1. Ag3PSe4 (Pmn21): HSE06 with spin-orbit coupling where it matters, at 300 K hole density-of-states effective mass (HSE06) 2.53 m0
2. 1T-Nb2CS2 (P-3m1): vdW-DF-cx mean atomic volume 16 Å³/atom [expt.: volume 15.82 Å³/atom (diffraction)]
3. Sc2V2O7 (C2/m): r2SCAN+U+rVV10 modulus of rigidity (G) 54 GPa, Young's modulus 144 GPa
4. Tm2MnGe4O12 (Cmme): r2SCAN+U formation energy from the elements -2.6 eV per atom
5. zinc-blende magnesium selenide, (110) facet: r2SCAN+rVV10 specific surface energy 0.6 J m⁻²
6. AgCuZnGeTe4 (I-4): r2SCAN+rVV10 formation energy from the elements -0.2 eV per atom
7. CrRhGe (P-62m): r2SCAN mean atomic volume 15 Å³/atom
8. Sr2GeS4 (Ama2): HSE06 calculated energy gap 3.8 eV
9. Co8Pd (I4/mmm), dilute Fe dopant: r2SCAN E_sol(Fe) -0.31 eV, Fe solution enthalpy at saturation 0.33 eV, volume change per Fe solute atom -3.9 Å3
10. 1T-titanium ditelluride (P-3m1): rev-vdW-DF2 magnetic moment 0.0 Bohr magnetons per atom
11. CdZn2Te3 (Cc): a fit to the RPA's screening (on r2SCAN's bands) inverse screening length μ 1.15 Å⁻¹
12. In2GeSe (I-42d): evGW0 from r2SCAN E_g^dir (evGW₀) 0.44 eV
13. cadmium cobaltite (Fd-3m): r2SCAN+rVV10 magnetic moment 0.0 Bohr magnetons per atom
14. Sc4TlAl (P-6m2): PBEsol (remark: the magnetic order is undecided) largest local moment 0.16 μB, saturation magnetic polarisation J_s 0.07 T, absolute spin polarisation at the Fermi level 26 %, energy gain of the FM state over the most stable alternative spin configuration 1 meV per magnetic atom
15. orthorhombic copper germanate: r2SCAN+U+rVV10 largest local moment 0.73 μB, saturation magnetic polarisation J_s 0.00 T, energy gain of the FM state over the most stable alternative spin configuration -14 meV per magnetic atom
16. TiCu6Zn (C2/m): r2SCAN+rVV10 incompressibility 160 GPa
17. orthorhombic GdTiO3, (100) facet: r2SCAN+U CO adsorption energy (ΔE_ads) at a cationic metal or metalloid center -1.19 eV
18. CuAlSeS (Cc): the study of doping limits (r2SCAN, against HSE06's band edges) p-type dopability limit above the valence band edge -0.20 eV, n-type dopability limit below the conduction-band minimum (CBM) 1.30 eV, lower of the n-type and p-type doping limits -0.20 eV
19. V4W3Al (R3m), (0001) surface: r2SCAN r2SCAN molecular adsorption energy of H2O -0.87 eV
20. Ca11Fe2N10 (Cm): r2SCAN formation energy from the elements -0.9 eV per atom
21. Fe3Ir8 (C2/m), (103) surface: r2SCAN specific surface energy 2.8 J m⁻²
22. CsNiAs (P4/nmm): r2SCAN+rVV10 mean atomic volume 32 Å³/atom
23. VSbO5 (C2/c): r2SCANh calculated energy gap 3.3 eV
24. KSrMnO4 (P212121): r2SCAN+U (remark: the magnetic order is undecided) magnetic moment 0.3 Bohr magnetons per atom
25. Co2(PO4)F (Cc): r2SCAN+U formation energy from the elements -2.1 eV per atom
26. PaP (Fm-3m), (100) surface: r2SCAN specific surface energy 1.3 J m⁻²
27. Ti3Zn2Ga (Cmmm), no spin: r2SCAN mean atomic volume 15 Å³/atom
28. Zn2FeAlTi2(PO4)6 (R3): r2SCAN+U formation energy from the elements -2.6 eV per atom
29. C40 molybdenum disilicide: HSE06 magnetic moment 0.0 Bohr magnetons per atom
30. CsLaTe2 (R-3m), gap: HSE06: the Bethe-Salpeter equation (on r2SCAN's bands, from HSE06's gap) first bright exciton energy (based on the HSE06 gap) 2.47 eV
31. Cu2Cd3P10 (R3m): derived from a search for surface states (r2SCAN) (remark: a learned potential puts a cut that couldn't be used 0.06 J/m² lower) bulk bandgap retention at the surface with a semilocal functional 68 %
32. ScSbS3 (R3m): HSE06 calculated E_g (direct) 1.64 eV